First-principles data

Q: What does PBE+D3(BJ) give for the neutral Te vacancy (site 1 of 2) in Ga3InTe2Se2 in P3m1 (32-atom host supercell)?
A: The calculated maximum gap around the Fermi energy is 0.256 eV and the calculated energy of the lowest unoccupied state relative to the highest occupied state is 0.043 eV.

Q: What does rSCAN give for ordered Hf0.25Zr0.75O2 in Pmm2?
A: The calculated maximum gap around the Fermi energy is 4.633 eV and the calculated energy of the lowest unoccupied state relative to the highest occupied state is 4.633 eV.

Q: What does HSE06+D3(BJ) give for Te substituting for Br in demicheleite-(Br) (BiSBr) in Pnma (12.5% Te) (remark: doubtful)?
A: The calculated maximum gap around the Fermi energy is 0.912 eV.
Measurements on undoped BiSBr (SbSI type, Pnma) find a band gap of 1.88 eV.

Q: What does HSE06@PBE give for a neutral Te vacancy (site 1 of 6) in a sheet of Bi3SbTe6 (20-atom cell)?
A: The calculated maximum gap around the Fermi energy is 0.610 eV and the calculated energy of the lowest unoccupied state relative to the highest occupied state is 0.610 eV.

Task: estimate the HSE06+D3(BJ) result for a neutral native Zn interstitial in ZnHg2TeS2 in Cm (30-atom host supercell).
Answer: calculated maximum gap around the Fermi energy 0.832 eV and calculated energy of the lowest unoccupied state relative to the highest occupied state 0.832 eV

Task: estimate the PBE result for O substituting for N (next to 2 Al and 4 In) in Sc2In2AlN5 in Imm2 (10% O).
Answer: calculated maximum gap around the Fermi energy 0.593 eV and calculated energy of the lowest unoccupied state relative to the highest occupied state 0.000 eV

Task: estimate the r²SCANh result for Sn on the Ga site in GaInCdSe4 in I-4 (sublattice concentration 1/5).
Answer: calculated maximum gap around the Fermi energy 1.166 eV, calculated energy of the lowest unoccupied state relative to the highest occupied state 0.136 eV and highest spin magnetic moment among all atomic sites 0.097 Bohr magnetons

Task: estimate the PBEsol result for Sb on the Te site (site 1 of 3) in ordered ZnSe0.5Te0.5 in Pm (sublattice concentration 1/6).
Answer: calculated maximum gap around the Fermi energy 0.536 eV and calculated energy of the lowest unoccupied state relative to the highest occupied state 0.000 eV
In the lab, undoped ZnSe0.5Te0.5 (alloy, F-43m) shows a band gap of 2.3 eV.

Task: estimate the PBEsol result for stannite SnCdCu2S4.
Answer: calculated maximum gap around the Fermi energy 0.377 eV and calculated energy of the lowest unoccupied state relative to the highest occupied state 0.027 eV
Experiment gives it a band gap of 1.29 eV (stannite, direct).

Q: What does r²SCAN give for Al on the Cd site (site 2 of 4) in ordered CdSe0.75Te0.25 in P3m1 (sublattice concentration 1/16)?
A: The calculated maximum gap around the Fermi energy is 0.930 eV and the calculated energy of the lowest unoccupied state relative to the highest occupied state is 0.000 eV.

Q: What does HSEsol give for Mg3CaH8 in Immm?
A: The calculated maximum gap around the Fermi energy is 3.669 eV and the calculated energy of the lowest unoccupied state relative to the highest occupied state is 3.669 eV.

Task: estimate the PBEsol result for ordered Mg0.5Cd0.5Se in I-42d.
Answer: calculated maximum gap around the Fermi energy 1.460 eV and calculated energy of the lowest unoccupied state relative to the highest occupied state 1.460 eV

Task: estimate the revTPSS result for In2GaAlS6 in R3 (remark: doubtful).
Answer: calculated maximum gap around the Fermi energy 1.383 eV and calculated energy of the lowest unoccupied state relative to the highest occupied state 1.383 eV

Task: estimate the PBE0@PBE result for a neutral S vacancy in Al2CS in R3m (under -2% of biaxial strain in the (0001) plane (on the ordered crystal's own axes), 28-atom cell).
Answer: calculated maximum gap around the Fermi energy 2.389 eV and calculated energy of the lowest unoccupied state relative to the highest occupied state 2.389 eV

Q: What does RPBE give for neutral antisite Ti on the Si sublattice in TiSiO4 in Cmmm (24-atom host supercell)?
A: The calculated maximum gap around the Fermi energy is 1.478 eV and the calculated energy of the lowest unoccupied state relative to the highest occupied state is 1.478 eV.

Q: What does PBEsol give for Be substituting for Al (next to 3 As and 1 P) in Ga2AlPAs2 in Pm (1 in 4)?
A: The calculated maximum gap around the Fermi energy is 1.096 eV and the calculated energy of the lowest unoccupied state relative to the highest occupied state is 0.000 eV.

Q: What does PBEsol give for a neutral native C interstitial in TiSi4C5 in R3m (40-atom host supercell)?
A: The calculated maximum gap around the Fermi energy is 0.599 eV and the calculated energy of the lowest unoccupied state relative to the highest occupied state is 0.599 eV.

Q: What does PBEsol give for Mg on the Cd site in CdTe in P3m1 (sublattice concentration 1/18)?
A: The calculated maximum gap around the Fermi energy is 0.769 eV and the calculated energy of the lowest unoccupied state relative to the highest occupied state is 0.769 eV.
Experimentally, undoped CdTe (F-43m) has a band gap of 1.45 eV (298 K).

Task: estimate the PBEsol result for P substituting for Sn in SrAlSnH in P3m1 (1 in 9).
Answer: calculated maximum gap around the Fermi energy 0.622 eV and calculated energy of the lowest unoccupied state relative to the highest occupied state 0.000 eV

Q: What does HSE06 give for Hf substituting for La in La2ZnTiO6 in R-3 (1 in 6)?
A: The calculated maximum gap around the Fermi energy is 3.254 eV, the calculated energy of the lowest unoccupied state relative to the highest occupied state is 0.257 eV, the total magnetization of the cell is 1 Bohr magnetons and the highest spin magnetic moment among all atomic sites is 0.760 Bohr magnetons.
Measurements on undoped La2ZnTiO6 (P21/c) find a band gap of 3.9 eV (powder, diffuse reflectance).

Task: estimate the HSE06@PBE result for Al substituting for B in BC2N in Pmm2 (1 in 8).
Answer: calculated maximum gap around the Fermi energy 2.321 eV and calculated energy of the lowest unoccupied state relative to the highest occupied state 2.321 eV
Experiment gives undoped BC2N (phase not stated) a band gap of 2.1 eV (indirect, high-resolution EELS).

Task: estimate the r²SCAN result for InAl2Y3N6 in P31m.
Answer: calculated maximum gap around the Fermi energy 1.583 eV and calculated energy of the lowest unoccupied state relative to the highest occupied state 1.583 eV

Q: What does HSE06@PBE give for ordered In0.5Ga0.5N in R3m?
A: The calculated maximum gap around the Fermi energy is 1.161 eV and the calculated energy of the lowest unoccupied state relative to the highest occupied state is 1.161 eV.
As measured, In0.5Ga0.5N (alloy, wurtzite, P63mc) has a band gap of 1.75 eV (film, 295 K, optical absorption).

Task: estimate the LDA result for Ga on the Si site (site 1 of 3) in 6H-SiC (16.7% Ga doping).
Answer: calculated maximum gap around the Fermi energy 0.663 eV and calculated energy of the lowest unoccupied state relative to the highest occupied state 0.000 eV
When undoped SiC (6H, P63mc) is measured, the band gap is 2.86 eV (300 K).